compound; symmetry; system; functional; remark; result; expt.
monoclinic In2Ga2N3As; Pm; +0.75% uniaxial strain parallel to [100]; PET-OMAD-S (machine-learned potential); -; "strain energy per atom 0.480 meV atom⁻¹; uniaxial stress σ (positive in tension) 1.283 GPa"; -
WReS4; P-6m2; -; DFT (LDA); -; V/N 16.8 Å^3/atom; -
tetragonal CaMnF4; I4/mcm; +2.4% (001) biaxial strain; PBEsol+U; -; magnetic moment per atom 0.83 μB/atom; -
orthorhombic ordered Ta0.5Nb0.5As; Imm2; ε_biax = +1% in the (001) plane, all other strains zero; DFT-r2SCAN; -; "average nearest-neighbor distance 2.632 Å; shortest center-to-vertex distance in the Nb coordination polyhedron 2.634 Å; distance from niobium to the furthest atom in its first coordination sphere 2.646 Å"; -
CdI2 (cadmium diiodide); -; ultrathin sheet, both in-plane lattice constants changed by +1%; HSE06@PBE; -; electron affinity (EA) 3.50 eV; -
rhombohedral ordered CdS0.8Se0.2; R3m; -; DFT-PBE; -; computed lowest direct bandgap 0.671 eV; -
zinc-blende gallium monoarsenide; F-43m; -1.5% (110) biaxial strain; bond-order (force field); -; "strain energy per atom 4.795 meV atom⁻¹; average in-plane stress (σxx + σyy)/2 (tensile > 0) -2.279 GPa"; -
tetragonal MnFeCo3Ni3; P-4m2; -; MEAM (force field); -; "modulus of rigidity (Hill average) 78.74 GPa; Hill Young's modulus EH 207.5 GPa; C11 263.3 GPa; C12 153.6 GPa; C13 150.5 GPa; C33 269.3 GPa"; -
4H-Ge; P63/mmc; at 6 GPa; DFT-PBE; -; "unit-cell edge length a 3.960 Å; length of lattice vector c 12.99 Å; mass density 5.470 g/cc; average nearest-neighbor distance 2.425 Å; shortest center-to-vertex distance in the Ge coordination polyhedron 2.423 Å; distance from germanium to the furthest atom in its first coordination sphere 2.444 Å"; "Ge (4-layer polytype, P63/mmc) at ambient pressure: a = 3.99, c = 13.107 Å (powder X-ray diffraction refinement); Ge (fcc, Fd-3m) at ambient pressure: density = 5.32 g/cm³ (293 K)"
tetragonal PbSn4Se5; I4/mmm; ε_biax = +1.6% in the (001) plane, all other strains zero; PET-MAD-S 1.6 (machine-learned potential); -; "strain energy per atom 5.521 meV atom⁻¹; average in-plane stress (σxx + σyy)/2 (tensile > 0) 1.892 GPa"; -
monoclinic ordered Sc0.8In0.2N; C2/m; -1.6% uniaxial strain parallel to [001]; DFT-PBEsol; -; "unit-cell edge length a 10.54 Å; b 3.207 Å; length of lattice vector c 7.676 Å; mass density 5.328 g/cc; average nearest-neighbor distance 2.205 Å; shortest center-to-vertex distance in the In coordination polyhedron 2.303 Å"; -
HfNbTi2O8; Cmm2; at 10 GPa; optB88-vdW; doubtful; "electronic DOS in a window of about ±0.4 eV centered on the Fermi energy 0.345 states/eV per atom; spin polarization near the Fermi level 30.08 %"; -